[r²SCAN] tetragonal SrPdRhGe2 (I-4m2, no. 119): unit cell dimension a = 4.266 Å, c lattice constant = 10.67 Å
[PBEsol] rhombohedral Gd7RuI12 (R-3, no. 148), Hf_Gd center (6-fold site), 1 in 14 (remark: doubtful): unit cell dimension a = 15.49 Å, c lattice constant = 10.41 Å, mean dopant-site bond length (CN = 6) = 2.910 Å, relative variation of the volume per atom = -2.040 %
[HSE06] monoclinic Sn2Bi3InSe8 (C2/m, no. 12): unit cell dimension a = 13.79 Å, unit cell dimension b = 4.119 Å, c lattice constant = 15.64 Å, lattice parameter β (conventional cell) = 113.5 deg [observed: a = 13.557, b = 4.13, c = 15.252 Å (single crystal, single-crystal X-ray diffraction, on the paper's own axes)]
[r²SCAN] K2AgCuTe2 (P-6m2), Pb substituting for Ag, 1 in 4: unit cell dimension a = 4.671 Å, c lattice constant = 10.14 Å, mean dopant-site bond length (CN = 3) = 2.986 Å, relative variation of the volume per atom = 4.869 %
[r²SCAN] monoclinic MgBe2S3 (Cc, no. 9), Te_S center (next to 2 Be), 1 in 18: unit cell dimension a = 6.330 Å, unit cell dimension b = 11.08 Å, c lattice constant = 6.234 Å, mean dopant-site bond length (CN = 2) = 2.365 Å, relative variation of the volume per atom = 2.431 %
[r²SCAN] GeTiTe3, two-dimensional (2D) nanosheet: unit cell dimension a = 6.961 Å, vertical distance between the top and bottom atoms = 3.601 Å
[r²SCAN] monoclinic Cd2Si2PAs3 (C2, no. 5), Ge_P center, 1 in 4: unit cell dimension a = 12.35 Å, unit cell dimension b = 5.920 Å, c lattice constant = 5.843 Å, mean dopant-site bond length (CN = 4) = 2.504 Å, relative variation of the volume per atom = 1.012 %
[r²SCAN] InGa2PAs2 (Cm): unit cell dimension a = 13.46 Å, unit cell dimension b = 4.043 Å, c lattice constant = 5.755 Å